Calculated properties

According to r2SCAN+rVV10, antimony replacing arsenic (Sb_As) (4-fold site) in YCuAs2 in No. 12 (1-in-16 replacement) (remark: doubtful: the cells may differ in a second way, such as a distortion that only some of them made, so their differences needn't come from the stated change) has a substitution energy of 0.80 eV. At the HISS level, the (110) surface of Ta5WMo4 in P4/mmm (9.0 Å film) (remark: doubtful) shows a density of states within about 0.2 eV of the Fermi level of 0.506 states/eV per atom. According to DFT (LDA), a (11-20) slab of KNaCu2Te2 in No. 164 (film 11.0 angstroms in thickness) has an ionization potential of 4.33 eV. At the DFT-HSE06 level, lead replacing bismuth (Pb_Bi) in HfZrBi in No. 62 (1-in-8 replacement) shows a density of states within about 0.4 eV of the Fermi level of 0.604 states/eV per atom. According to DFT-HSE06, a (11-20) slab of BeZnTe2 in No. 156 (film 4.1 angstroms in thickness) has a surface energy of 0.21 J/m². According to DFT-r2SCAN, a (1 0 0) slab of InGa2As2Sb in No. 119 (film 10.5 angstroms in thickness) has a theoretical smallest direct gap of 0.713 eV. At the HSE03 level, W substituting for Mo in MoCuAl4 in P4/mmm (1 in 4) shows a density of states within about 0.4 eV of the Fermi level of 0.414 states/eV per atom. According to HSE06+D3, a sheet of ZrPt2S2Se4 in Cm (2 layers) has a theoretical band gap of 1.43 eV. According to DFT (LDA), a (0 0 1) slab of oP10-CrB4 (film 7.1 angstroms in thickness) has a net moment of 0.10 μB per atom. At the mBEEF level, the (10-10) surface of HfV2B6 in P6/mmm (4.6 Å film) shows a density of states within about 0.2 eV of the Fermi level of 0.472 states/eV per atom. According to DFT-r2SCAN, a (0 0 1) slab of HfTi4C2N3 in No. 12 (film 14.5 angstroms in thickness) has a work function of 3.74 eV. According to DFT-HSE06, the neutral oxygen interstitial (O_i) in Pt5Ag7 in No. 6 (36-atom supercell, Pt-rich conditions) (remark: doubtful: it includes the strain energy of another functional's geometry) has a defect formation energy of 1.71 eV. According to SevenNet-l3i5 (machine-learned potential), iron replacing cobalt (Fe_Co) (9-fold site) in Co5Sn7 in No. 107 (1-in-15 replacement) has a substitution energy of 0.21 eV. At the DFT-r2SCAN level, the (101) surface of AgPbSeF in P4/nmm (11.2 Å film) shows an ionization potential of 5.18 eV. At the HISS level, Na substituting for Sn in Sr2SnO4 in P42/ncm (1 in 4) shows a theoretical widest gap near the Fermi level of 2.008 eV, a theoretical gap between filled and empty levels of 0.323 eV, a net spin moment of the cell of 3 μB and a largest spin moment on one atom of 0.878 μB. In experiments on undoped Sr2SnO4 (Cmce), the optical gap is 4.6 eV (roughly, at an unstated temperature, by optical absorption). According to r2SCAN+rVV10, Ni6Zn2N in Fm-3m (remark: doubtful: it includes the strain energy of another functional's geometry) has an energy of formation of -0.19 eV per atom. According to DFT-HSE06, nitrogen replacing oxygen (N_O) (next to 2 Ir and 1 W) in IrWO5 in No. 38 (1-in-20 replacement) has a density of states within about 0.4 eV of the Fermi level of 0.184 states/eV per atom. According to DFT-HSE06, the (10-10) surface of TiV2 in P63/mmc (13.0 Å film) has a density of states within about 0.2 eV of the Fermi level of 1.124 states/eV per atom. According to r2SCAN+D3(BJ)-ATM+SOC, the (110) surface of Y2ZnAl in Fm-3m (7.5 Å film) has a work function of 3.73 eV. According to MS-B86bl, a neutral scandium-site vacancy (V_Sc) (site 1 of 2) in Sc4GaC2Bi in No. 187 (periodic cell with 32 atoms) has a density of states within about 0.4 eV of the Fermi level of 0.460 states/eV per atom. According to r2SCAN+D4, a neutral sulfur-site vacancy (V_S) (site 3 of 8) in Cd3ZnS4 in No. 6 (32-atom supercell, elemental reference states) (remark: doubtful: it includes the strain energy of another functional's geometry) has a defect formation energy of 3.30 eV. According to DFT-HSE06, a neutral cobalt-site vacancy (V_Co) in W2IrCo in No. 123 (32-atom supercell, elemental reference states) (remark: doubtful: it includes the strain energy of another functional's geometry) has a defect formation energy of 2.72 eV. According to DFT-HSE06, a (0 0 1) slab of rock-salt YSb in No. 225 (film 12.2 angstroms in thickness) has a work function of 3.99 eV. According to HISS, In substituting for Zn in EuZn2Sb2 in P-3m1 (under -2% of biaxial strain in the (0001) plane (on the ordered crystal's own axes), 1 in 12) has a density of states within about 0.4 eV of the Fermi level of 0.120 states/eV per atom, a spin polarisation near the Fermi level of 27.71 %, a net spin moment of the cell of 42.47 μB and a largest spin moment on one atom of 6.946 μB. According to DFT-r2SCAN, the (110) surface of Ti3Co2 in P4/mmm (4.2 Å film) (remark: doubtful) has a spin polarisation near the Fermi level of 6.79 %. At the DFT (LDA) level, H4NI in P4/nmm shows a volume of 12.2 Å³ per atom. According to optB88-vdW, a neutral Te interstitial in Hg2Zn5Te7 in I-4m2 (28-atom cell) has a theoretical widest gap near the Fermi level of 0.703 eV and a theoretical gap between filled and empty levels of 0.703 eV. At the SCAN level, orthorhombic MgSiN2 in Pna21 shows a theoretical widest gap near the Fermi level of 4.769 eV and a theoretical gap between filled and empty levels of 4.769 eV. When MgSiN2 (Pna21) is measured, the band gap is 5.6 eV (wurtzite-type superstructure, orthorhombic, powder, X-ray absorption and emission spectroscopy). At the DFT-HSE06 level, a neutral calcium-on-tin antisite (Ca_Sn) in CaSnN2 in No. 166 (periodic cell with 28 atoms) shows a theoretical widest gap near the Fermi level of 2.495 eV, a theoretical gap between filled and empty levels of 0.000 eV, a net spin moment of the cell of 2 μB and a largest spin moment on one atom of 0.199 μB. Experiment gives undoped CaSnN2 (R-3m) a band gap of 2.3 eV (UV-vis diffuse reflectance). According to DFT-HSE06, chlorine replacing oxygen (Cl_O) (site 3 of 3) in Sr2InSbO6 in No. 14 (1-in-24 replacement) (remark: doubtful: it includes the strain energy of another functional's geometry) has a substitution energy of 3.86 eV. According to PET-OMat-S+D3(BJ) (machine-learned potential), arsenic replacing selenium (As_Se) (site 2 of 2) in Mg2SeTe in No. 8 (1-in-12 replacement) has a substitution energy of 2.18 eV. At the DFT-r2SCAN level, a (0 1 0) slab of TiSi3C4 in No. 8 (film 7.8 angstroms in thickness) shows an electron affinity of 3.65 eV.